Relaxed structures from a DFT study of interstitial Pt in CdTe (F-43m)

They can include metastable forms and reference structures, such as a clean host or a free molecule. Learned potentials proposed many of the starting structures, and made any amorphous part.

A periodic cell (27 Cd, 1 Pt and 27 Te atoms, charge +4), relaxed in DD-RSH-CAM:
55
Lattice="9.7754 0 -9.7754 0 9.7754 -9.7754 9.7754 9.7754 0" pbc="T T T"
Te 11.383 11.333 -17.976
Te 14.65 14.627 -17.888
Te 17.845 17.744 -17.891
Cd 16.304 13.076 -16.253
Cd 9.847 6.52 -16.204
Cd 12.986 9.813 -16.213
Te 11.166 14.576 -14.897
Te 14.658 11.444 -14.669
Te 11.41 8.162 -14.622
Te 8.078 11.361 -14.633
Te 17.97 14.642 -14.638
Te 14.461 17.643 -14.257
Pt 12.746 15.919 -13.363
Cd 16.172 9.709 -13.072
Cd 12.961 12.94 -13.1
Cd 9.825 3.285 -12.997
Cd 13.012 6.507 -13.029
Cd 9.84 9.83 -13.039
Cd 6.946 6.601 -12.914
Te 11.837 17.632 -11.662
Te 14.446 15.036 -11.643
Te 17.858 11.362 -11.509
Te 11.408 4.886 -11.385
Te 14.621 8.116 -11.406
Te 11.393 11.464 -11.382
Te 8.186 14.673 -11.382
Te 8.286 8.3 -11.264
Te 5.012 11.518 -11.272
Cd 12.955 9.709 -9.854
Cd 13 3.298 -9.762
Cd 9.844 6.515 -9.768
Cd 6.603 9.87 -9.669
Cd 9.807 13.094 -9.739
Cd 6.641 2.976 -9.587
Cd 9.395 0.176 -9.518
Cd 3.389 6.612 -9.388
Te 8.006 4.963 -8.254
Te 11.367 8.177 -8.108
Te 14.499 11.367 -8.148
Te 8.206 11.51 -8.082
Te 11.427 14.685 -8.103
Te 5.003 8.301 -7.992
Cd 6.678 0.187 -6.779
Cd 9.468 3.078 -6.803
Cd 13.061 6.569 -6.662
Cd 9.77 9.835 -6.504
Cd 3.249 3.333 -6.433
Cd 6.501 6.529 -6.423
Te 8.153 8.197 -4.899
Te 11.401 11.424 -4.875
Te 4.894 4.899 -4.849
Cd 3.366 0.368 -3.185
Cd 6.533 3.339 -3.24
Cd 9.629 6.574 -3.249
Cd 6.412 6.442 -0.071

A periodic cell (27 Cd, 1 Pt and 27 Te atoms, charge +3, net moment 1 μB), relaxed in DD-RSH-CAM:
55
Lattice="9.7754 0 -9.7754 0 9.7754 -9.7754 9.7754 9.7754 0" pbc="T T T"
Te 11.443 11.382 -17.903
Te 14.646 14.695 -17.902
Te 17.894 17.844 -17.926
Cd 13.013 9.725 -16.256
Cd 9.743 12.987 -16.303
Cd 16.227 13.038 -16.303
Te 11.383 8.102 -14.66
Te 14.656 11.366 -14.684
Te 11.35 14.621 -14.694
Te 17.882 14.633 -14.664
Te 8.143 11.383 -14.601
Te 14.517 17.875 -14.621
Cd 12.892 12.883 -13.153
Cd 9.775 3.269 -13.02
Cd 6.689 6.583 -13.024
Cd 9.786 9.724 -13.03
Pt 13.658 16.881 -12.39
Te 17.858 11.39 -11.459
Te 14.518 14.602 -11.528
Te 11.422 17.872 -11.536
Te 11.386 4.86 -11.406
Te 14.611 8.115 -11.435
Te 11.361 11.365 -11.39
Te 8.143 14.695 -11.398
Te 8.168 8.161 -11.331
Te 4.965 11.494 -11.306
Cd 9.788 6.476 -9.771
Cd 16.219 6.518 -9.825
Cd 12.995 9.716 -9.814
Cd 9.745 13.04 -9.819
Cd 6.575 3.237 -9.698
Cd 13.014 3.318 -9.743
Cd 6.547 9.8 -9.723
Cd 9.602 0.194 -9.602
Cd 3.243 6.589 -9.587
Te 11.355 8.152 -8.158
Te 14.591 11.39 -8.193
Te 11.385 14.634 -8.167
Te 8.137 4.877 -8.133
Te 4.934 8.165 -8.104
Te 8.145 11.459 -8.127
Cd 6.669 0.196 -6.669
Cd 12.915 6.476 -6.58
Cd 3.256 3.272 -6.503
Cd 0.006 6.495 -6.491
Cd 6.496 6.481 -6.487
Cd 9.726 9.774 -6.548
Te 4.866 4.862 -4.886
Te 8.11 8.155 -4.92
Te 11.364 11.394 -4.914
Cd 9.683 6.475 -3.36
Cd 6.526 3.32 -3.257
Cd 3.228 6.481 -3.268
Cd 6.457 9.716 -3.277
Cd 3.307 0.316 -3.184

A periodic cell (27 Cd, 1 Pt and 27 Te atoms, charge +2, net moment 2 μB), relaxed in DD-RSH-CAM:
55
Lattice="9.7754 0 -9.7754 0 9.7754 -9.7754 9.7754 9.7754 0" pbc="T T T"
Te 14.689 14.59 -17.978
Te 11.437 11.383 -17.93
Te 17.92 17.853 -17.924
Te 11.405 8.123 -14.658
Te 14.686 11.353 -14.704
Te 17.98 14.588 -14.71
Te 8.172 11.423 -14.636
Te 11.391 14.754 -14.57
Te 14.616 17.923 -14.607
Pt 13.697 15.647 -13.7
Cd 6.74 6.484 -13.076
Cd 9.8 9.757 -13.047
Cd 13.065 12.853 -13.043
Te 17.922 11.386 -11.453
Te 11.406 4.874 -11.414
Te 14.654 8.126 -11.407
Te 8.149 8.158 -11.39
Te 4.913 11.393 -11.417
Te 11.391 11.396 -11.388
Te 8.142 14.637 -11.403
Te 14.59 14.748 -11.399
Te 11.353 17.973 -11.347
Cd 9.799 6.506 -9.801
Cd 6.501 9.788 -9.759
Cd 13.05 9.757 -9.791
Cd 9.763 13.05 -9.757
Cd 9.717 0.037 -9.728
Cd 6.64 3.179 -9.733
Cd 3.172 6.615 -9.685
Te 8.159 11.381 -8.158
Te 14.645 11.412 -8.162
Te 8.15 4.92 -8.138
Te 4.905 8.143 -8.134
Te 11.385 8.157 -8.149
Te 11.416 14.634 -8.145
Cd 6.671 0.108 -6.652
Cd 13.079 6.503 -6.728
Cd 9.762 3.192 -6.617
Cd 3.271 3.28 -6.494
Cd 0.043 6.505 -6.517
Cd 6.494 6.52 -6.489
Cd 3.246 9.737 -6.51
Cd 9.76 9.787 -6.493
Cd 6.527 13.01 -6.534
Te 4.884 4.887 -4.882
Te 8.132 8.144 -4.899
Te 11.424 11.386 -4.911
Cd 0.052 3.237 -3.262
Cd 6.498 3.286 -3.261
Cd 3.257 6.511 -3.256
Cd 6.496 9.744 -3.257
Cd 3.184 0.067 -3.174
Cd 9.68 6.623 -3.153
Cd 3.25 3.237 -0.051
Cd 6.504 6.504 -0.033

A periodic cell (27 Cd and 27 Te atoms), relaxed in HSE06:
54
Lattice="9.7754 0 -9.7754 0 9.7754 -9.7754 9.7754 9.7754 0" pbc="T T T"
Te 11.38 11.386 -17.936
Te 14.65 14.644 -17.924
Te 17.899 17.892 -17.925
Cd 9.774 6.523 -16.287
Cd 13.019 9.79 -16.293
Cd 16.293 13.049 -16.284
Te 11.398 8.143 -14.664
Te 8.132 11.391 -14.681
Te 14.651 11.407 -14.668
Te 11.386 14.654 -14.679
Te 17.923 14.657 -14.653
Te 14.66 17.912 -14.662
Cd 6.527 6.532 -13.025
Cd 3.265 9.777 -13.021
Cd 9.774 9.795 -13.042
Cd 16.268 9.769 -13.045
Cd 6.522 13.033 -13.038
Cd 13.028 13.053 -13.04
Te 11.396 4.871 -11.406
Te 14.644 8.127 -11.416
Te 8.15 8.155 -11.402
Te 4.898 11.396 -11.398
Te 11.4 11.411 -11.411
Te 17.897 11.386 -11.414
Te 8.146 14.653 -11.409
Te 14.657 14.669 -11.406
Te 11.398 17.916 -11.398
Cd 3.266 6.537 -9.763
Cd 9.772 6.518 -9.781
Cd 6.534 9.793 -9.758
Cd 13.018 9.772 -9.79
Cd 19.52 9.76 -9.78
Cd 16.266 13.03 -9.791
Cd 9.787 13.056 -9.769
Te 8.121 4.882 -8.169
Te 14.646 11.387 -8.158
Te 11.395 8.137 -8.149
Te 4.892 8.156 -8.14
Te 8.159 11.415 -8.135
Te 11.414 14.665 -8.138
Cd 3.263 3.256 -6.513
Cd 9.754 3.266 -6.54
Cd 6.513 6.521 -6.517
Cd 13.031 6.521 -6.521
Cd 9.782 9.783 -6.509
Cd 16.274 9.767 -6.524
Te 4.888 4.877 -4.889
Te 8.142 8.141 -4.892
Te 11.41 11.393 -4.88
Cd 3.244 6.506 -3.268
Cd 9.773 6.525 -3.258
Cd 9.769 13.023 -3.252
Cd 3.248 3.247 -0.002
Cd 6.495 6.504 -0.013

A periodic cell (27 Cd and 27 Te atoms), relaxed in DD-RSH-CAM:
54
Lattice="9.7754 0 -9.7754 0 9.7754 -9.7754 9.7754 9.7754 0" pbc="T T T"
Te 11.373 11.375 -17.939
Te 14.649 14.637 -17.92
Te 17.895 17.882 -17.926
Cd 9.773 6.516 -16.289
Cd 13.016 9.783 -16.297
Cd 16.295 13.043 -16.28
Te 11.398 8.136 -14.665
Te 8.127 11.381 -14.684
Te 14.65 11.399 -14.671
Te 11.381 14.644 -14.682
Te 14.657 17.905 -14.655
Te 17.925 14.653 -14.65
Cd 6.53 6.528 -13.02
Cd 3.268 9.778 -13.016
Cd 9.773 9.788 -13.045
Cd 6.525 13.028 -13.039
Cd 13.027 13.045 -13.042
Te 11.395 4.863 -11.404
Te 14.642 8.115 -11.417
Te 8.152 8.153 -11.398
Te 4.902 11.396 -11.393
Te 11.4 11.404 -11.413
Te 17.892 11.372 -11.418
Te 8.15 14.648 -11.41
Te 14.656 14.663 -11.408
Te 11.4 17.913 -11.399
Cd 3.27 6.535 -9.765
Cd 9.768 6.506 -9.779
Cd 6.541 9.793 -9.755
Cd 13.012 9.757 -9.794
Cd 3.245 13.015 -9.772
Cd 16.259 13.013 -9.796
Cd 9.793 13.052 -9.77
Te 8.114 4.868 -8.175
Te 14.64 11.374 -8.16
Te 11.392 8.128 -8.147
Te 4.895 8.156 -8.141
Te 8.166 11.415 -8.131
Te 11.419 14.664 -8.139
Cd 3.264 3.251 -6.516
Cd 9.747 3.256 -6.543
Cd 6.513 6.512 -6.522
Cd 13.03 6.514 -6.518
Cd 9.786 9.778 -6.507
Cd 16.269 9.755 -6.526
Te 4.889 4.87 -4.891
Te 8.142 8.133 -4.897
Te 11.413 11.391 -4.877
Cd 3.24 6.494 -3.27
Cd 9.774 6.521 -3.26
Cd 6.487 9.754 -3.275
Cd 9.766 13.013 -3.247
Cd 6.493 6.491 -0.015
Cd 9.74 9.745 -0.008
